When orthorhombic In2O3 in Pnma, #62 is calculated with DD-RSH-CAM, the bandgap calculated with the DD-RSH-CAM functional is 2.23 eV. When In2O3 (cubic, Ia-3) is measured, the band gap is 2.8 eV.

When rhombohedral CaTh2N3F in R-3m, #166 is calculated with DD-RSH-CAM, the bandgap calculated with the DD-RSH-CAM functional is 2.62 eV.

When Cs2NaLi4SbTe2 in I4/mmm is calculated with DD-RSH-CAM, the bandgap calculated with the DD-RSH-CAM functional is 2.40 eV.

When triclinic Na6Nb5SbF36 in P1, #1 is calculated with DD-RSH-CAM, the bandgap calculated with the DD-RSH-CAM functional is 12.09 eV.

We ran DD-RSH-CAM on orthorhombic Cs2LiGaAs2 in Ibam, #72 and found that its bandgap calculated with the DD-RSH-CAM functional is 1.98 eV.

When orthorhombic Pb3O4 in Pbam, #55 is calculated with DD-RSH-CAM, the bandgap calculated with the DD-RSH-CAM functional is 2.55 eV. In the lab, Pb3O4 (red lead, P42/mbc) shows a band gap of 2.25 eV.

We ran DD-RSH-CAM on trigonal Cs2K4SeS2 in P-3m1, #164 and found that its bandgap calculated with the DD-RSH-CAM functional is 4.40 eV.

When monoclinic Y2O2(CO3) in C2/c, #15 is calculated with DD-RSH-CAM, the bandgap calculated with the DD-RSH-CAM functional is 7.89 eV.

We ran DD-RSH-CAM on Cs6Sb2Se7 in P-1 and found that its bandgap calculated with the DD-RSH-CAM functional is 3.02 eV.

When trigonal Ge3Si3AsN7 in P31c, #159 is calculated with DD-RSH-CAM, the bandgap calculated with the DD-RSH-CAM functional is 4.44 eV.

We ran DD-RSH-CAM on tetragonal Na4MoO4Te in P-42m, #111 (against: GaAs) and found that its bandgap calculated with the DD-RSH-CAM functional is 4.38 eV.

We ran DD-RSH-CAM on orthorhombic LaScO3 in Pnma and found that its bandgap calculated with the DD-RSH-CAM functional is 7.22 eV. Measurements on it find a band gap of 6.0 eV (onset of optical conductivity).

When Rb12SiTe3F10 in Im-3m is calculated with DD-RSH-CAM, the bandgap calculated with the DD-RSH-CAM functional is 4.65 eV.

When orthorhombic K2S in Amm2, #38 is calculated with DD-RSH-CAM, the bandgap calculated with the DD-RSH-CAM functional is 4.53 eV.

We ran DD-RSH-CAM on Cs2Mg25H52 in C2/m and found that its bandgap calculated with the DD-RSH-CAM functional is 5.09 eV.

We ran DD-RSH-CAM on Cs2SnF4 in Fmm2 and found that its bandgap calculated with the DD-RSH-CAM functional is 6.51 eV.

We ran DD-RSH-CAM on rhombohedral CaCdIn(OH)S3 in R-3m, #166 (against: water) and found that its bandgap calculated with the DD-RSH-CAM functional is 2.60 eV.

When cubic K8SiTe3F6 in Pm-3m, #221 is calculated with DD-RSH-CAM, the bandgap calculated with the DD-RSH-CAM functional is 4.71 eV.